When SSiTe (Pbcm, #57) is calculated with HSE06, the calculated band gap is 2.0 eV.
We ran HSE06 on LaTaN₃ (lanthanum tantalum nitride) (P2₁/c, #14) and found that its calculated band gap is 1.4 eV.
We ran r²SCAN+rVV10 on NaNbS2 (P63/mmc) and found that its calculated band gap is 0.8 eV.
We ran r²SCAN on CuHgSI (Pna21) and found that its calculated band gap is 0.9 eV.
When AgGeInS₄ (I4̄, #82) is calculated with HSE06, the calculated band gap is 2.0 eV.
We ran HSE06 on orthorhombic palladium diselenide and found that its calculated band gap is 0.6 eV. Experiment gives PdSe2 (Pbca) a band gap of 0.4 eV (orthorhombic, polycrystal, thermal gap, p-type).
We ran DD-r²SCANH with spin-orbit coupling on LaVN₃ (lanthanum vanadium nitride) (P1, #1) and found that its calculated band gap is 1.5 eV.
We ran HSE06 on perfluoropentacene (C₂₂F₁₄) and found that its calculated band gap is 0.8 eV. Experiment gives C22F14 (P21/c) an optical gap of 1.78 eV (film, spectroscopic ellipsometry).
When Ge₂Na₆S₇ (C2/c, #15) is calculated with r²SCAN, the calculated band gap is 3.1 eV.
We ran r²SCAN on Ac₂Hg₂Sn₃ intermetallic (Cmmm, #65) and found that its calculated band gap is 0.0 eV.
When MgHgO2 (R-3m) is calculated with DD-RSH-CAM with spin-orbit coupling, the calculated band gap is 4.2 eV.
We ran vdW-DF3-opt2 on Ba₂Ga intermetallic (I4/mmm, #139) and found that its calculated band gap is 0.0 eV.
When LuN (Fm-3m) is calculated with HSE06, the calculated band gap is 0.8 eV. In experiments on it, the band gap is 1.55 eV (rock-salt).
When EuLaNbO₆Sr (P1̄, #2) is calculated with HSE06, the calculated band gap is 1.7 eV.
When KLaNb2O7 (Amm2) is calculated with DD-RSH-CAM with spin-orbit coupling, the calculated band gap is 4.5 eV.
We ran r²SCAN on Sc₂ZrN₃ (scandium zirconium nitride) (I4/mmm, #139) and found that its calculated band gap is 0.0 eV.
We ran DD-r²SCANH with spin-orbit coupling on orthorhombic CaHfO3 (Pnma) and found that its calculated band gap is 7.2 eV.
When BaSi4O9 (P-6c2) is calculated with DD-r²SCANH with spin-orbit coupling, the calculated band gap is 8.3 eV.
We ran HSE06 on Ag₂CdSe₂SnTe₂ (Fmm2, #42) and found that its calculated band gap is 0.4 eV.
We ran TASK on NbFeSb (F-43m) and found that its calculated band gap is 0.8 eV. Experimentally, it has a band gap of 0.51 eV (at an unstated temperature, from high-temperature transport measurements).
When PbSn₄Te₅ (lead tin telluride) (I4/mmm, #139) is calculated with HSE06 (remark: without spin-orbit coupling), the calculated band gap is 0.4 eV.
We ran DD-r²SCANH with spin-orbit coupling on hexagonal La2O3 (P-3m1) and found that its calculated band gap is 6.0 eV. In experiments on it, the band gap is 6.0 eV.
We ran r²SCAN on LuPt2B (P6222) and found that its calculated band gap is 0.0 eV.
When BaGeMg₃N₄ (Cm, #8) is calculated with r²SCANh, the calculated band gap is 2.8 eV.
When Zr₃Ta₂C₅ (zirconium tantalum carbide) (R3̄m, #166) is calculated with r²SCAN, the calculated band gap is 0.0 eV.
We ran HSEsol on Cu2ZnSiS4 (Pmn21) and found that its calculated band gap is 2.7 eV. Experiment gives Cu2ZnSiS4 (Pmn21) a band gap of 3.04 eV (orthorhombic, wurtzite-derived).
We ran DD-r²SCANH with spin-orbit coupling on CdBeSe₂ (cadmium beryllium selenide) (Pna2₁, #33) and found that its calculated band gap is 3.2 eV.
We ran r²SCAN on MgTiPt₂ intermetallic (Fm3̄m, #225) and found that its calculated band gap is 0.0 eV.
When Y₃Ti₂N₄ (yttrium titanium nitride) (P3̄m1, #164) is calculated with rev-vdW-DF2, the calculated band gap is 0.0 eV.
When NpCo₂Ge₂ (neptunium cobalt germanide) (I4/mmm, #139) is calculated with r²SCAN, the calculated band gap is 0.0 eV.
We ran HSE06 on CaMg₅Bi₄ intermetallic (P3̄m1, #164) (remark: without spin-orbit coupling) and found that its calculated band gap is 0.5 eV.
When LN-type zinc metastannate is calculated with evGW0, the calculated band gap is 3.9 eV. In experiments on it, the band gap is 3.4 eV.